At the DFT (r2SCAN) level, a (001) slab of tetragonal YbAu₂Si₂ (I4/mmm, No. 139) (outermost layer a half-occupied layer of Au, subsurface Si) shows a specific surface energy of 1.15 J m⁻².

According to DFT (r2SCAN), a (100) slab of tetragonal La₂Co₃NiP₄ (P4̄m2, No. 115) (outermost layer LaCoNiP₂, subsurface LaCo₂P₂) has a workfunction of 3.80 eV.

Experiment gives V6C5 (P3112) a volume of 9.79 Å³/atom (diffraction). At the DFT (r2SCAN) level, trigonal V₆C₅ shows a volume of 9.7 Å3/atom.

At the DFT (r2SCAN) level, the (101) surface of BaMnAsF (P4/nmm) (ending in As over MnF, from the bulk band edges) shows an ionisation energy of 4.24 eV.

According to hybrid DFT (HSE06), Ca on Y's site next to Zr on Y's site in cubic Y2O3 (Ia-3) (remark: shallow levels aren't counted) has a highest thermodynamically stable charge state of 1 e and a lowest stable net charge of -2 e.

According to r2SCAN with HSE06 band edges, a magnesium atom occupying a lanthanum lattice site in orthorhombic La₂NBr₂F (Ibam, No. 72) has a FWHM at 300 K of the luminescence from electron capture by a centre of charge 0 of 0.56 eV.

At the DFT (r2SCAN) level, a (0001) slab of hexagonal PuGa₂ (P6/mmm, No. 191) (outermost layer Pu, subsurface 2 Ga) shows a workfunction of 2.65 eV.

At the DFT (r2SCAN) level, a (100) slab of cubic Co₇Ni (Fm3̄m, No. 225) (outermost layer 4 Co, subsurface Co₃Ni) shows a workfunction of 4.40 eV.

At the hybrid DFT (HSE06) level, a (101̄1) slab of trigonal Sr₃ZnNb₂O₉ (P3̄m1, No. 164) (outermost layer a half-occupied layer of ZnO₂, subsurface SrO, from the bulk band edges) shows an ionisation energy of 6.64 eV.

According to hybrid DFT (HSE06), a (120) slab of smirnite (Bi₂O₂(TeO₃)) (outermost layer Te, subsurface BiO, from the bulk band edges) has a CBM depth below vacuum of 2.50 eV.

According to r2SCAN with HSE06 band edges, a missing indium atom in trigonal ordered In₀.₂₅Ga₀.₇₅N (P3m1, No. 156) (Δμ from equilibrium with the host's decomposition products) (remark: further charges may be stable) has a formation energy (charge +3, Fermi level at VBM) of 2.44 eV, a formation energy (charge +2, Fermi level at VBM) of 2.06 eV, a formation energy (charge +1, Fermi level at VBM) of 2.54 eV, a formation energy (charge 0, Fermi level at VBM) of 3.98 eV, a formation energy (charge -1, Fermi level at VBM) of 6.15 eV and a formation energy (charge -2, Fermi level at VBM) of 8.05 eV.

At the r2SCAN with HSE06 band edges level, an oxygen atom occupying a nitrogen lattice site in orthorhombic Ca(N₃)₂ (Fddd, No. 70) (lattice site 32h, frac. coords 0.03 0.31 1.0, host decomposition products as atomic reservoirs) shows an E_form (E_F at midgap) of 3.85 eV.